Computed values

When HfV4C3 (P63/mmc) (at 2.5 GPa) is calculated with GGA-PBEsol, the volume is 11 Å³ per atom.
When InGaAlP3 (P3m1) (-1.5% uniaxial strain along [1-100]) is calculated with PET-OMAD-S (machine-learned potential), the volume is 22 Å³ per atom.
We ran PET-MAD-S 1.6+D3(BJ) (machine-learned potential) on BiSbSeTe2 (C2/m) (-1.5% biaxial strain in the (100) plane) and found that its volume is 31 Å³ per atom.
When Pt4GeSi (P-6m2) is calculated with MACE-MPA-0 (machine-learned potential), the volume is 15 Å³ per atom.
We ran GGA-PBEsol on SnGe4Te5 (Cm) (+1.2% uniaxial strain along [100]) and found that its volume is 27 Å³ per atom.
When hafnium indium carbide MAX phase (+3% biaxial strain in the (0001) plane) is calculated with GGA-PBE, the volume is 19 Å³ per atom.
When A15 Mo3Ga (+0.75% uniaxial strain along [001]) is calculated with GGA-PBE, the volume is 15 Å³ per atom. In experiments on unstrained Mo3Ga (Pm-3n), the volume is 15.11 Å³/atom (300 K, diffraction).
We ran GGA-PBE on Ca2TiSiO6 (Fm-3m) and found that its volume is 10 Å³ per atom. When Ca2TiSiO6 (Fm-3m) is measured, the volume is 10.17 Å³/atom (diffraction).
We ran LAK on Ta2F (Fmmm) and found that its volume is 17 Å³ per atom.
We ran GGA-PBEsol on MnNiSb6 (C2/m) and found that its volume is 24 Å³ per atom.
We ran GGA-PBE on Bi2FeAlO6 (R-3) (-2% biaxial strain in the (0001) plane) and found that its volume is 12 Å³ per atom.
When CeRhIn5 (P4/mmm) (-1.2% biaxial strain in the (001) plane) is calculated with GGA-PBE, the volume is 24 Å³ per atom.
We ran GGA-PBE on RuCo3Si8 (R-3m) (-1.2% uniaxial strain along [1-100]) and found that its volume is 13 Å³ per atom.
When Sb4SeTe5 (Cm) (at 8 GPa) is calculated with PBE+D3(BJ), the volume is 26 Å³ per atom.
When Zn7HgS8 (P3m1) is calculated with MACE-MPA-0 (machine-learned potential), the volume is 21 Å³ per atom.
We ran MACE-MPA-0 (machine-learned potential) on Ag9CuIn2Sn4 (Cm) (+2% uniaxial strain along [100]) and found that its volume is 20 Å³ per atom.